* monoclinic C₇H₅Bi in No. 7: optB88-vdW electron effective mass 0.73 electron masses
* rhombohedral YClAt₂ in No. 160: rev-vdW-DF2 electron effective mass 0.61 electron masses
* rhombohedral Ga₃Al₂P₄As in No. 160, +0.5% biaxial strain in the (0001) plane: MS1 electron effective mass 0.37 electron masses
* cubic LiLuNiGe in No. 216: hybrid DFT (HSE06) electron effective mass 0.41 electron masses
* trigonal KLiMnCl₆ in No. 149: SCAN+rVV10 (remark: doubtful) electron effective mass 6.87 electron masses
* tetragonal SnZn₄Se₅ in No. 119: optB88-vdW (remark: doubtful) electron effective mass 0.46 electron masses
* Cs2LiCoC6N6 in Fm-3m: DFT (LDA) (remark: doubtful) electron effective mass 6.36 electron masses
* monoclinic ZrPtSn₂S₈ in No. 12: DFT (r2SCAN) electron effective mass 0.42 electron masses
* triclinic Be₂SnGePAs₃ in No. 1, at 0.5 GPa: DFT-PBEsol electron effective mass 0.30 electron masses
* tetragonal C₂HgN₂ in No. 122, +1.5% shear strain between [110] and [001]: rev-vdW-DF2 (remark: doubtful: it relaxed to a cell whose proportions differ from the given one's by over 8%) electron effective mass 1.06 electron masses
* tetragonal CHN in No. 107, at 2 GPa: r2SCAN+D4 electron effective mass 1.35 electron masses
* monoclinic Se₃Te₂ in No. 9: MGGAC electron effective mass 0.48 electron masses
* orthorhombic YTaBi₂O₈ in No. 44: DFT (r2SCAN) electron effective mass 0.69 electron masses
* orthorhombic Cs₂AuBi in No. 63, +3% biaxial strain in the (100) plane, other dimensions held: DFT (r2SCAN) electron effective mass 0.23 electron masses
* cubic Kr in No. 225: HSE06+D3 electron effective mass 0.53 electron masses; vs lab value: Kr (solid, Fm-3m): electron mass = 0.5 m_e (from Wannier series of methyl iodide impurity, impurity absorption spectra)
* triclinic C₆H₁₄P₄O₄Te₂ in No. 2, -1.2% biaxial strain in the (001) plane: HSE06+D3(BJ) electron effective mass 0.79 electron masses
* tetragonal CaPbMo₂O₈ in No. 82: hybrid DFT (HSE06) electron effective mass 1.88 electron masses
* triclinic C₁₀H₁₅N₃O₈ in No. 1: HSE06+D3 (remark: doubtful) electron effective mass 5.76 electron masses
* cubic CsRbCu₂H₄ in No. 216: DFT (r2SCAN) electron effective mass 0.24 electron masses
* trigonal Bi₂S₃ in No. 159, -1.6% biaxial strain in the (0001) plane: hybrid DFT (HSE06) electron effective mass 0.24 electron masses; vs lab value: Bi2S3 (Pnma): electron mass = 0.76 m_e (polycrystal, 3.4e+19 carriers per cm³, 295 K)
* LiZrIrSi in F-43m: hybrid DFT (HSE06) electron effective mass 0.44 electron masses
* monoclinic Cd₃Zn₃S₂Se₄ in No. 8: DFT-PBEsol electron effective mass 0.09 electron masses
* tetragonal LaCu₂BiO₂Se₂ in No. 99: PBEsol+U (remark: doubtful: the gap is so narrow that the bands may be inverted) electron effective mass 0.17 electron masses
* rhombohedral MgCN₂ in No. 166, -1.5% biaxial strain in the (11-20) plane: hybrid DFT (HSE06) (remark: doubtful) electron effective mass 0.87 electron masses